Calculated properties

Crystal	Space group	Case	lab value	Method	Remark	Result
the reaction 2/3 Al(CH3)3(g) + MoO2Br2(g) → Mo(s) + 2/3 AlBr3(g) + 2 CO(g) + 3 H2(g)	-	-	-	RPBE//rev-vdW-DF2	this method missed its lab check, putting depositions too far uphill	electronic reaction energy 2.97 eV; reaction free energy with each gas at 1 bar (200 °C) 0.11 eV; reaction free energy with each gas at 1 bar (300 °C) -0.36 eV; reaction free energy with each gas at 1 bar (400 °C) -0.84 eV
aqueous cleavage of the Hf-O bond of HfF3-OSi(OH)3 (a cluster model of a silicate of Hf) by water	-	hydrolysis in pure water, 3 additional explicit water molecules	-	PBE0-D3(BJ)/SMD//B3LYP-D4	this method missed its lab check; rough, as its top isn't a saddle; the metal has fewer neighbors than in many solids, so may react far more easily than its film; the metal may hold too few waters; ωB97M-V's barriers on metals are below measured ones; forms with a further bridge, which can be much lower, were left out	Gibbs energy barrier at 25 °C (largest rise from the reactants or any minimum reached first) 60.2 kJ/mol; log10 of the Eyring rate per bond in s⁻¹ (25 °C, in pure water) 2.3
CoSi₂ (cobalt disilicide)	Fm3̄m, no. 225	freestanding [100]-oriented nanowire, 1.04 nm in diameter,, 36 atoms per unit cell, composition Co₁₂Si₂₄	-	PBEsol on rescaled r²SCAN geometries	-	density of states at the Fermi level 0.528 states/(eV atom)
an O vacancy with added H near the interface of Si4O5N2 on Si(001)	-	0.3 Å into the amorphous Si4O5N2 from interface 1	-	HISS	one site in one model; shallow levels aren't counted; its depth differs with its charge	stable charge with the Fermi level at the VBM of Si 1 e; stable charge with the Fermi level at the CBM of Si -1 e
TiSi₂ (titanium disilicide)	Fddd, no. 70	V_Si× center	-	PBEsol on r²SCAN geometries	not checked against measurements	formation energy (against bulk Si) 2.91 eV
surface-hydroxylated (0001) α-Al₂O₃ (areal density of bridging OH = 15.3 nm⁻²)	-	C atom (in C7H9Ru; bonded to H, 2 C and Ru; one of 4 alike) of the adsorbed product of the step O-H* + Ru(EtCp)2 → O-Ru(EtCp)* + EtCpH, adsorption density 0.73 nm⁻²	-	PBEsol ΔSCF on r²SCAN+rVV10 geometries	its lab check passed, but had no case like this; the product may have lower forms	core-level C 1s binding energy (from the vacuum level of the adsorbate-free surface, calibrated to one measured line) 288.50 eV
a-InGaZnO (In:Ga:Zn = 2:1:1)	-	O atom (bonded to 3 In and 1 Zn; 2.96 Å from the defect) at interstitial H (charge -1; as H on metal; nearest metals Ga at 1.9 Å, In at 2.0 Å, Zn at 2.5 Å, In at 3.0 Å and In at 3.1 Å)	-	DFT-r2SCAN	such values missed their lab check; a learned potential made the glass; usually not the lowest form at this charge	quadrupole coupling C_Q of ¹⁷O 1.78 MHz; field-gradient asymmetry η 0.59
gaseous InCpCl2	-	name: dichloro(cyclopentadienyl)indium	-	ωB97X-D3(BJ)	-	shortest In-C distance (center to ligand) 2.286 Å; longest In-C distance (center to ligand) 3.207 Å; shortest In-Cl distance (center to ligand) 2.295 Å; longest In-Cl distance (center to ligand) 2.316 Å; Cl-In-Cl angle 117 degrees; smallest Cl-In-Cp angle 102 degrees
free-standing rutile (P42/mnm) GeO₂(101) slab with 6 cation layers	-	adsorbate-free	-	r²SCAN on r²SCAN+rVV10 geometries	not checked against measurements	surface energy (mean of both faces) 1.79 J/m2; energy relative to the bulk rutile (P42/mnm) phase 431.6 meV per cation; magnitude of the difference between its faces' vacuum levels 0.01 eV
beta-trisilicon tetranitride	-	Sb_N center, on N bonded to 3 Si at 1.74 Å on average, magnetization 1 μB per cell at charge -1 and 0 μB per cell at charge -2, not the lowest-energy form at charge -2	-	DFT-r2SCAN	it has rearranged away from the named sites; one charge is never the lowest (negative U)	mass-weighted displacement ΔQ between the charge states (-1/-2) 1.98 amu^½ Å; largest displacement of an atom between the charge states (-1/-2) 0.18 Å
a-Ta₂O₅ (4.7 OH/nm²)	-	reaction O-H* + Hf(NMe2)4 → O-Hf(NMe2)3* + HNMe2 (Hf(NMe2)4 = tetrakis(dimethylamido)hafnium) at a full inhibitor layer of (dimethylamino)trimethylsilane (bound by SiMe3(NMe2) + H* → SiC3H9* + C2H7N; 3.9 per nm²), less one molecule per cell,, supercell area of 1.27 nm²	-	r²SCAN+rVV10	not checked against measurements; one patch of a glass that a learned potential made; the slab has a lower form	reaction energy (from the separated reactants to the adsorbed products) -0.94 eV; reaction energy (from the separated reactants to the separated products) -0.92 eV
LiPdAl₂	Fm3̄m, no. 225	after r2SCAN structural relaxation	-	PBEsol + Boltzmann transport with a constant relaxation time	the same calculation in r2SCAN missed its lab check on Hall coefficients for a constant mean free path	ordinary weak-field Hall coefficient at 295 K (negative if electron-like) 1.63 ×10⁻¹⁰ m³/C
gaseous Sn(hfac)2	-	hfac: hexafluoroacetylacetonato	-	PBE0-D3(BJ)	-	shortest Sn-O distance (centre to ligand) 2.161 Å; longest Sn-O distance (centre to ligand) 2.300 Å; intrinsic atomic orbital charge on the central Sn 1.05 e; Bader charge on the central Sn 1.50 e
gaseous CHF2CHF2	-	name: 1,1,2,2-tetrafluoroethane	-	ωB97M-V//ωB97X-D3(BJ)	the ion is at best metastable	C 2p share of the extra electron's orbital in the fragmented anion 74 %; F 2p share of the extra electron's orbital in the fragmented anion 21 %; share of the extra electron's orbital in the fragmented anion that lies outside the free atoms' occupied shells 4 %; root-mean-square radius of the extra electron's orbital in the fragmented anion 1.3 Å
gaseous Nb(O)H⁻	-	quartet, anion of: hydridooxoniobium	-	ωB97X-D3(BJ)	a ground state's spin is unsure	harmonic wavenumber (mode 1 of 3 in ascending order) 449 cm-1; harmonic wavenumber (mode 2 of 3 in ascending order) 951 cm-1; harmonic wavenumber (mode 3 of 3 in ascending order) 1418 cm-1
gaseous GaCpMe2	-	name: (cyclopentadienyl)dimethylgallium	-	ωB97M-V without VV10//ωB97X-D3(BJ)	not checked against measurements	mean static electronic polarizability 16.5 Å³
(426̄3) TB in WC-type MoP	-	-	-	DFT-PBEsol	not checked against measurements	grain boundary energy 1.957 J/m²
CsCl-type NiAl(110) roughened by 0.75 monolayer of its own atoms on random lattice sites	-	mean of 2 samples, 93 Å² surface cell	-	LAK + Boltzmann transport	the same calculation in r2SCAN missed its lab check on pure metals	diffuseness 1 - p of electron scattering (share of drift momentum lost, 0 if specular) 0.754; added resistivity times thickness per surface of a thick film (averaged over current directions) 10.49 μΩ cm nm; added resistivity times thickness per surface of a thick film (current along [001]) 7.86 μΩ cm nm; added resistivity times thickness per surface of a thick film (current along [1-10]) 13.12 μΩ cm nm
lone Ru adatom at an A step (square microfacet) of Ru(0001), with Ge at every third step-edge site	-	-	-	RPBE	the same calculation in r2SCAN+rVV10 missed its lab check on metal adatoms; functionals disagree on its spin; the added element's arrangement is assumed	adsorption energy at the step's foot, from the free atom (negative if bound) -5.646 eV
InGaZnO₄ (amorphous, quench rate = 270 K/ps)	-	H atom (of a hydroxyl; nearest O at 0.967 and 2.49 Å; its O has Ga at 1.85 Å (which has 4 O), In at 2.21 Å (5 O)) at interstitial H (charge +1; as a hydroxyl; nearest metals Ga at 2.5 Å, In at 2.7 Å, Zn at 3.0 Å, In at 3.2 Å and Ga at 3.6 Å)	-	DFT-r2SCAN	such values missed their lab check, which had only other elements; a learned potential made the glass	quadrupole coupling C_Q of ²H 0.295 MHz; field-gradient asymmetry η 0.07
CH₂NH₂_ads → CHNH₂_ads + H_ads on silicon-terminated NiSi₂(111)	-	-	-	RPBE//rev-vdW-DF2	not checked against measurements	reaction energy (each species adsorbed separately) 0.71 eV
B13N2	R-3m	-	volume = 7.00 Å³/atom (297 K, diffraction)	rev-vdW-DF2	has imaginary modes	volume 7.2 Å³/atom
α-quartz silicon(IV) oxide	P3₂21, no. 154	Ir_Si center, net magnetization 0 μB (q = +1), 1 μB (q = 0), metastable geometry for q = 0	-	DD-r²SCAN	-	mass-weighted displacement ΔQ between the charge states (+1/0) 4.27 amu^½ Å; largest displacement of an atom between the charge states (+1/0) 0.35 Å
YF₃(010)	-	ligand transfer F* + AlCl(CH3)2 → CH3* + AlFCl(CH3), which hands CH3 to a top Y atom (originally bonded to 8 F), cell area 1.66 nm²	-	r²SCAN+rVV10	not checked against measurements	adsorption energy before reaction (negative if bound) -1.59 eV; reaction energy (from the separated reactants to the separated products) 0.95 eV; reaction energy (from the separated reactants to the adsorbed products, before desorption) -1.25 eV; desorption energy of the gaseous product 2.20 eV